Calculated properties

PbHfSe₃ [Pnma]
functional: r2SCAN, of the electrons alone, at long wavelengths
birefringence Δn: 0.339
n: 3.029

rock-salt LaP [Fm3̄m]
functional: HSE06
theoretical Eg (direct): 0.53 eV

CaRuAsF [P4/nmm]
functional: r2SCAN
phonon-limited resistivity at room temperature along the most conductive direction (r2SCAN): 19.41 μΩ·cm

Pb₂SiSe₄ [P2/c]
functional: r2SCAN
cell volume per atom: 32.5 Å^3/atom
expt.: Pb2SiSe4 (P21/c): volume = 27.97 Å³/atom (diffraction)

Sr₂H₃Br [P3̄m1]
functional: r2SCAN
net spin moment: 0.00 μB/atom

KGeCl3 [R3c]
functional: r2SCAN
net spin moment: 0.00 μB/atom

LiCa₂OsH₆ [Fm3̄m]
functional: r2SCAN
enthalpy of formation: -0.53 eV/atom

SiP₂S₆ [R3]
functional: PBE
enthalpy of formation: -0.28 eV/atom

InGaSe2S [Cc]
functional: GW (G0W0 from r2SCAN)
theoretical energy gap: 2.15 eV

Bi₂InS₄Cl [C2/m]
functional: optB86b-vdW
cell volume per atom: 23.3 Å^3/atom

Sr7H12Br2 [P-6]
functional: r2SCAN
largest squared coupling factor of the longitudinal thickness mode: 0.2 %
highest longitudinal piezoelectric charge constant: 2.3 pC/N
piezoelectric coefficient e33 along the direction of its maximum: 0.12 C/m2
largest thin-film transverse piezoelectric coefficient e31,f: 0.15 C/m2
g33,max: 27.2 mV m/N
highest thin-film figure of merit for energy harvesting (e31,f²/ε): 0.3 GPa

Zn(SCN)₂ [Fdd2]
functional: r2SCAN
enthalpy of formation: 0.01 eV/atom

MgCuGe [P4/nmm]
functional: isotropic Eliashberg theory in r2SCAN
Tc (isotropic Migdal–Eliashberg): 0.0 K

Fe₂RuAl [F4̄3m], compare: mixture
functional: RPBE against the same mixture
energy above the competing-phase mixture (RPBE): 98 meV atom⁻¹

InSb2Se4Br [P3m1]
functional: r2SCAN+rVV10
enthalpy of formation: -0.48 eV/atom

Li₄CeSn₂ [R3̄m], temperature: 300, doping: 20
functional: LDA
transport effective mass of electrons for n = 10²⁰ cm⁻³ at room temperature: 23.54 mₑ
Nv*K* for electrons (n = 10²⁰ cm⁻³, T = 300 K): 0.3
doping-optimised n-type power factor along the most favourable axis at room temperature for a 10 fs scattering time: 2.5 μW/(cm K²)
transport effective mass of holes for p = 10²⁰ cm⁻³ at room temperature: 1.47 mₑ
complexity factor Nv*K* at a hole doping level of 10²⁰ cm⁻³ and T = 300 K: 5.1
peak thermoelectric power factor (PF) for holes along the most favourable axis at room temperature with a constant relaxation time of 10 fs: 31.0 μW/(cm K²)

Hg₃GeS₂F₆ [P3̄m1]
functional: HSE06
theoretical energy gap: 4.25 eV

Cu4SnP10 [R3m]
functional: r2SCAN
cell volume per atom: 18.1 Å^3/atom

RaBa [Pm3̄m]
functional: r2SCAN
cell volume per atom: 68.5 Å^3/atom

Sr10Al2ClF25 [Fd-3m]
functional: r2SCAN
enthalpy of formation: -4.13 eV/atom

TiRuP [P6̄2m]
functional: r2SCAN
enthalpy of formation: -1.10 eV/atom

LiSn2Br5 [C2/c]
functional: r2SCAN+rVV10
mass per unit volume: 4.79 g/cm3
E_coh per atom: 3.04 eV/atom

α-TiNI
functional: HSE06
theoretical Eg (direct): 0.55 eV

ZnBe₄S₅ [P2₁]
functional: strained cells' levels (r2SCAN, without spin-orbit coupling)
valence-band deformation potential: 2.3 eV

Ge3Te2Se [P3m1]
functional: HSE06
theoretical Eg (direct): 0.83 eV

Ag₂ZnTiS₄ [I4̄]
functional: r2SCAN+rVV10
mass per unit volume: 4.42 g/cm3
energy relative to competing phases: 43 meV atom⁻¹
E_coh per atom: 3.96 eV/atom

Sr2CaH6 [P-3m1]
functional: r2SCAN+rVV10
highest hole effective mass in any crystal direction: 0.37 mₑ
energy separation to the next band at the valence band maximum: 1.80 eV
minimum energy separation to the next conduction band for states near the CBM: 1.39 eV
minimum energy spacing between the highest and second-highest valence bands near the band edge: 1.60 eV

NdSBr [P21/c]
functional: r2SCAN, of the electrons alone, at long wavelengths
birefringence Δn: 0.179
n: 2.237

Na₄IBr₃ [Pm3̄m]
functional: r2SCAN
electronic contribution to the dielectric constant from r2SCAN: 2.82

BaCaMg₄Bi₄ [P2/m]
functional: r2SCAN
ε∞: 10.73

Ni₂AlSi [Fm3̄m]
functional: r2SCAN
phonon-limited resistivity at room temperature along the most conductive direction (r2SCAN): 9.53 μΩ·cm
resistivity ratio of the least conductive to the most conductive direction at the r2SCAN level: 1
electrical resistivity due to phonon scattering at 77 K, calculated with Ziman's formula and the r2SCAN functional: 1.44 μΩ·cm
temperature coefficient of the phonon-limited resistivity at room temperature in r2SCAN: 0.37 % per K
Drude mean free time of electrons at room temperature from the r2SCAN functional: 11.2 fs
ħω_p (r²SCAN): 6.78 eV

Cs₂GeCl₂F₄ [I4/mmm]
functional: r2SCAN+rVV10
highest zone-centre vibrational wavenumber excluding the longitudinal-optical (LO) shift: 580 cm^-1
Raman shift of the strongest line from 120 to 400 cm⁻¹: 263 cm^-1
dS/dΩ of the strongest Raman line within 120–400 cm⁻¹: 62.8 10⁻⁹ per cm and steradian
combined scattering efficiency of all Raman peaks from 120 to 400 cm⁻¹ (longitudinal optical phonons omitted): 79.6 10⁻⁹ per cm and steradian
peak area of the strongest Raman mode in the 120–400 cm⁻¹ region normalized to the area of the entire spectrum: 43 %